C10H8Br2Cl2N2Pd (P-1), external pressure of 1 GPa by r²SCAN+D3(BJ) → longest H–neighbour distance in the first coordination sphere 1.080 Å, change in cell volume -7.116 %
TaTiScO6 (P-31c) by DFT-PBEsol → hole conductivity effective mass (directional harmonic mean) 1.113 m_0, polycrystalline shear modulus in the Voigt-Reuss-Hill approximation 91.47 GPa, E_VRH 235.3 GPa, elastic stiffness c11 360.2 GPa, elastic stiffness c12 162.8 GPa
MoCl3 (Pm-3m) by SCAN+rVV10 → calculated VBM–CBM gap 0.00 eV
Au4Ti (Pnma) by DFT-PBEsol → volume per atom 16.6 Å3/atom
C4H5BrN2O (P-1), external pressure of 4 GPa by HISS → calculated VBM–CBM gap 4.97 eV
Ru4VSc3 (R-3m), (0001) plane strained biaxially by -1.5% by DFT-r2SCAN → unit-cell parameter a 4.378 Å, unit cell dimension c 22.13 Å, crystallographic density D_x 8.003 g/cm^3, average nearest-neighbor distance 2.657 Å, shortest bond length from Ru to its first coordination sphere 2.644 Å, longest Ru–neighbour distance in the first coordination sphere 3.272 Å
C10H8N2S (P-1), external pressure of 3 GPa by TM → hole conductivity effective mass (directional harmonic mean) 2.746 m_0
Li4NpO5 (I4/m) by DFT-HSE06 → net magnetic moment μ 0.10 μB per atom
Al2ScLaO6 (R32) by DFT-r2SCAN → volume per atom 10.3 Å3/atom
CoFeSi (P6_3/mmc), fixed FeCoGa cell by PBEsol+DMFT → maximum dynamically screened moment of a d shell in the paramagnetic state 1.738 Bohr magnetons, largest instantaneous d-shell moment m_inst 2.279 Bohr magnetons, effective mass enhancement 3.468
GaS2 (P-1) by HSE06+D3 → calculated VBM–CBM gap 2.15 eV
α-CF4 (C2/c), external pressure of 4 GPa by r²SCAN+D3(BJ) → volume per atom 10.1 Å3/atom; vs observed: CF4 (C2/c) at ambient pressure: volume 13.32 Å³/atom (diffraction)
Li2PdY3 (P4/mmm) by DFT-r2SCAN → optical reflectance for 589 nm light 50.84 %, refractive index at 589 nm 1.792, optical extinction coefficient at a wavelength of 589 nm 2.605, refractive index at 193 nm 1.233, optical extinction coefficient at a wavelength of 193 nm 1.581
CuSeO3 (P2_1/m) by DFT-PBEsol → net magnetic moment μ 0.09 μB per atom; vs observed: CuSeO3 (Pnma): saturation moment per atom 0.14 μB (powder, magnetometry)
Na2Hg2GeSn (P-6m2) by BEEF-vdW → electronic density of states near the Fermi level (within about 0.2 eV) 0.400 states/eV per atom
TlBiF6 (R-3) by DFT-r2SCAN → hole conductivity effective mass (directional harmonic mean) 1.323 m_0, polycrystalline shear modulus in the Voigt-Reuss-Hill approximation 10.48 GPa, E_VRH 25.97 GPa, elastic stiffness c11 21.83 GPa, elastic stiffness c12 5.71 GPa